DFT results

TaMoSi2C4 [P3m1], (11-20) face, thickness t = 7.8 Å by DFT (r2SCAN) → mean NN distance 1.897 angstrom, separation of the film's two opposite outermost atomic planes 6.626 angstrom, shortest interatomic distance 1.764 angstrom
Ni5GaSe2 [I4/mmm] by HISS → calculated band gap E_g 0.00 eV
WMo2Pt [Amm2] by DFT (r2SCAN) → unit-cell parameter a 3.971 angstrom, unit cell dimension b 7.883 angstrom, c-axis length 7.925 angstrom
RbCuCl3 [I4/mmm], neutral interstitial oxygen atom (O_i), 30-atom supercell by DFT (r2SCAN) → cell spin magnetic moment 0.057 Bohr magnetons, largest on-site spin moment 0.454 Bohr magnetons
Sc2MoGa5 [I4mm], zirconium at the scandium position (ZrSc), 1 in every 8 substituted by PET-MAD-S 1.6 (machine-learned potential) → energy of substitution 0.06 eV
NbMnRuIr [F-43m] by DFT (r2SCAN) → calculated band gap E_g 0.00 eV
TiRhCu2 [I4/mmm] by MACE-MPA-0 (machine-learned potential) → bulk modulus B_0 189 GPa
Co3Ni3Si4 [Pmm2], neutral vacancy on the nickel sublattice (VNi) (next to 2 Co, 3 Ni and 6 Si), relative to the pure elements, supercell of 30 atoms by DFT (PBEsol) → energy of formation 1.70 eV
Zr4C2SiSn [P-6m2], neutral Si-on-C antisite, 32-atom cell, from the pure elements by DFT (PBEsol) → energy of formation 2.55 eV
ferroelectric orthorhombic ZrO2, barium at the zirconium position (BaZr), 1 in every 16 substituted by HSE12s+SOC → calculated maximum bandgap in the neighbourhood of the Fermi energy 5.705 eV, calculated energy gap between occupied and unoccupied states 5.705 eV [experiment: undoped ZrO2 (P21/c): band gap = 5.5 eV]
CaZnIn [P31m], Ga substituting for Zn, 1 in 9 by DFT (r2SCAN) → energy of substitution -0.34 eV
Ba2In2O5 [C2/m], (001) surface, 11.9 Å film by HISS → calculated minimum vertical band gap 3.401 eV [experiment: Ba2In2O5 (Ima2): optical gap = 2.94 eV (at an unstated temperature, by diffuse reflectance spectroscopy, on a polycrystal)]
La2Ag3GaAl4 [P-4m2], neutral aluminum on the lanthanum site (AlLa), relative to the pure elements, supercell of 30 atoms by DFT (r2SCAN) → energy of formation 3.75 eV
WMo3S4Te4 [Pmm2], neutral molybdenum on the tellurium site (MoTe) (next to 3 Mo), relative to the pure elements, supercell of 24 atoms by DFT (r2SCAN) (remark: doubtful: it includes the strain energy of another functional's geometry) → energy of formation 4.26 eV
Cd3Zn2S5 [C2], (100) face, thickness t = 8.9 Å by DFT (PBEsol) → electron affinity 4.68 eV
Al2BP3 [Imm2], (100) surface, 9.0 Å film by DFT (PBEsol) → surface energy σ 0.94 J m⁻²
Y25Sb5Se18Cl2 [C2], close dopant pair by DFT (LDA) (remark: doubtful: it includes the strain energy of another functional's geometry) → pair binding energy (negative = bound) -0.141 eV
Sn3GeSi2N8 [R3m], neutral silicon on the nitrogen site (SiN) (next to 1 Ge), 28-atom supercell by DFT (PBEsol) (remark: doubtful) → cell spin magnetic moment 0.258 Bohr magnetons, largest on-site spin moment 0.030 Bohr magnetons
Pd3AuSb8 [R-3], (0001) face, thickness t = 7.5 Å by PET-OMAD-S (machine-learned potential) → surface energy σ 0.99 J m⁻²
Fe2Pd3Ni [C2/m] by DFT (r2SCAN) (remark: without LO-TO splitting) → highest Γ-point phonon frequency 230 1/cm
TaVB4 [P6/mmm], (11-20) surface, 4.6 Å film by HSE12s → electronic density of states near the Fermi level (within about 0.2 eV) 0.305 states/eV per atom
Hf2ZrN4 [Cmcm], neutral vacancy on the nitrogen sublattice (VN) (next to 3 Hf and 2 Zr), 42-atom supercell by hybrid DFT (HSE06) → calculated maximum bandgap in the neighbourhood of the Fermi energy 0.621 eV, calculated energy gap between occupied and unoccupied states 0.000 eV
Ti3Ni3Ge2Si [P-62m], (10-10) face, thickness t = 5.3 Å by DFT (LDA) (remark: doubtful: it includes the strain energy of another functional's geometry) → surface energy σ 2.73 J m⁻²
NbSn3S7Se [P3m1], antimony at the selenium position (SbSe), 1 in every 4 substituted by r2SCAN+D3(BJ) → unit-cell parameter a 3.609 angstrom, c-axis length 24.18 angstrom, average distance from the impurity site to the 3 nearest atoms 2.871 angstrom, change in cell volume per atom 0.763 %
Zr2CoNi [P21/m] by HSE12 → electronic density of states near the Fermi level (within about 0.2 eV) 0.609 states/eV per atom
MgZnO2 [P2/m], neutral F interstitial, 32-atom cell by AK13 (remark: doubtful) → cell spin magnetic moment 0.498 Bohr magnetons, largest on-site spin moment 0.216 Bohr magnetons
CrSi [P4/nmm], (100) face, thickness t = 10.5 Å by DFT (LDA) → total magnetic moment per atom 0.31 Bohr magnetons per atom
D022 VAl3 [I4/mmm], Ce substituting for V, 1 in 9 by DFT (r2SCAN) → electronic density of states near the Fermi level (within about 0.4 eV) 0.427 states/eV per atom, near-E_F spin polarization -27.84 %
Ga2Al4N3P3 [Cm] by r2SCAN+D3(BJ) → calculated maximum bandgap in the neighbourhood of the Fermi energy 0.620 eV, calculated energy gap between occupied and unoccupied states 0.620 eV
Ca4PdIn [C2/c], (010) face, thickness t = 13.8 Å by vdW-DF2 → work function Φ 2.11 eV
TiGa2F8 [C2/m], lead at the gallium position (PbGa), 1 in every 6 substituted by DFT (r2SCAN) → energy of substitution 1.35 eV
LaAgSeTe [P21/c], cobalt at the silver position (CoAg), x_Co = 25% by DFT (r2SCAN) → cell spin magnetic moment 2 Bohr magnetons, largest on-site spin moment 1.888 Bohr magnetons